How well do first-principles methods describe C5H9NO4 (Ibam)?

Volume: calculated: r2SCAN+rVV10 8.76 Å³/atom | expt.: 9.44 Å³/atom (295 K, diffraction)